First-principles data

* Mg3BN3 [P4/mmm]: DFT-LDA (remark: doubtful: it includes the strain energy of another functional's geometry) formation energy from the elements -1.1 eV/atom
* HfZr5Rh4Cu2 [I4mm], +3% biaxial strain in the (110) plane: HSE06 hybrid DFT calculated band-gap energy 0.0 eV
* Ti3W2Al [P4/mmm]: DFT (PBEsol) C33 229.9 GPa, C44 63.07 GPa, direction-averaged Drude plasma frequency 5.148 eV, Drude ħω_p (ab-plane component) 6.034 eV, free-carrier plasma energy in the c direction 2.586 eV, directionally averaged resistivity–mean free path product 7.963 10⁻¹⁶ Ω m²
* Zr2CrMn2Fe [C2/m]: MACE-MPA-0 (machine-learned potential) (remark: without LO-TO splitting) highest Γ-point phonon frequency 339 1/cm
* ZnIn2SnN4 [I-42m]: DFT (PBEsol) lowest ω_opt(Γ) (< 0 if imaginary) 125.5 1/cm
* MgZnTe2 [P-4m2], 3 + 3 superlattice: DD-RSH-CAM calculated band-gap energy 3.1 eV
* NbPd4 [I4/m]: AM05 volume per atom 15 A^3/atom
* PdSe2Br6 [P-1], at 2 GPa: rVV10 calculated band-gap energy 0.8 eV
* LaYIr2Al [C2]: r2SCAN meta-GGA volume per atom 21 A^3/atom
* CsYIn2BrCl5 [P1]: HISS longitudinal acoustic velocity (polycrystalline average) 1.855 km/s, transverse wave speed cT in a polycrystalline solid 0.920 km/s, Debye temperature from elastic wave velocities 91.74 K
* rhombohedral LaFeO3, at 2.5 GPa: HSE06 hybrid DFT (remark: doubtful) calculated band-gap energy 1.8 eV
* YPtNi [Imma]: HSE12s+SOC calculated band-gap energy 0.0 eV
* chalcopyrite AgInTe2, -2.4% biaxial strain in the (100) plane: r2SCAN+SOC volume per atom 34 A^3/atom [experiment: unstrained AgInTe2 (I-42d): volume = 33.02 Å³/atom (diffraction)]
* K2NiF4-type Ba2SnO4, +1.5% uniaxial strain along [100]: rigid-ion Morse (force field) volume per atom 16 A^3/atom [experiment: unstrained Ba2SnO4 (I4/mmm): volume = 16.17 Å³/atom (diffraction)]
* Mg2GeO4 [P-3m1]: rigid-ion Morse (force field) polycrystalline shear modulus in the Voigt-Reuss-Hill approximation 47.99 GPa, Hill-averaged Young's modulus 125.4 GPa, C11 146.3 GPa, C12 79.88 GPa, C13 62.09 GPa, C33 308.1 GPa [experiment: Mg2GeO4 (spinel, Fd-3m): shear modulus = 110 GPa (single crystal, 298 K)]
* CoAuCu [P3m1], +3% biaxial strain in the (11-20) plane: PBEsol+SOC net magnetization 0.6 μB per atom
* Mg2La2Ag2Si3Ge [C2]: PET-MAD-S 1.6 (machine-learned potential) lowest ω_opt(Γ) (< 0 if imaginary) 74.87 1/cm
* Sn2GePb5 [Cmm2], +3% biaxial strain in the (001) plane, other dimensions held: r2SCAN meta-GGA (remark: without LO-TO splitting) highest Γ-point phonon frequency 168 1/cm
* TiTaZrAl5 [P4/mmm]: r2SCAN meta-GGA ρ_calc 5.642 g/cm3, mean NN distance 2.823 angstrom, lattice constant a 3.992 angstrom, lattice parameter c 8.402 angstrom, mean bond length between the Zr site and its 12 nearest neighbours 2.893 angstrom
* Hf3ZrCN3 [I4mm]: DFT (PBEsol) lowest ω_opt(Γ) (< 0 if imaginary) 114.6 1/cm, phonon-induced electrical resistivity parallel to the basal plane at 300 K 10.69 μΩ cm, 300 K lattice-scattering resistivity along c 20.17 μΩ cm, electron-phonon mass enhancement parameter λ 0.539, electron mean free path at 300 K 8.006 nm
* Mg3PtPd2 [P4/mmm]: BEEF-vdW electronic DOS in a window of about ±0.4 eV centered on the Fermi energy 0.306 states/eV per atom
* Pb3CdS2Se2 [R-3m]: DFT-LDA orientationally averaged effective hole mass (harmonic average) 0.321 mₑ
* WMoAgAl9 [P312]: MACE-MPA-0 (machine-learned potential) K0 139 GPa
* CaNiSi2 [R-3m]: HISS (remark: without LO-TO splitting) highest Γ-point phonon frequency 351 1/cm
* Lu3ScTi2Co6 [Cm]: DFT (PBEsol) formation energy from the elements -0.3 eV/atom
* TiNbPd4 [Pmmm]: PET-OMAD-S (machine-learned potential) lowest ω_opt(Γ) (< 0 if imaginary) 70.17 1/cm
* Ba2LiAuAs2 [P-6m2]: DFT (PBEsol) lowest ω_opt(Γ) (< 0 if imaginary) 63.31 1/cm
* alpha-Ti [P63/mmc], +1% uniaxial strain along [11-20]: HSE06 hybrid DFT volume per atom 17 A^3/atom [experiment: unstrained Ti (P63/mmc): volume = 17.64 Å³/atom (diffraction)]
* RbNaTeCl6 [P312], -1.2% uniaxial strain along [1-100]: r2SCAN meta-GGA calculated minimum direct band gap 3.443 eV
* MoWAl [I4mm]: r2SCAN meta-GGA product of resistivity and electron mean free path in the ab plane 11.22 10⁻¹⁶ Ω m², bulk resistivity × MFP, c direction 6.925 10⁻¹⁶ Ω m²
* Y4Hf3ZrSb4 [C2/m]: r2SCAN meta-GGA volume per atom 25 A^3/atom
* TaTiHf4Si4 [P4/m]: HSE03 electronic DOS in a window of about ±0.4 eV centered on the Fermi energy 0.501 states/eV per atom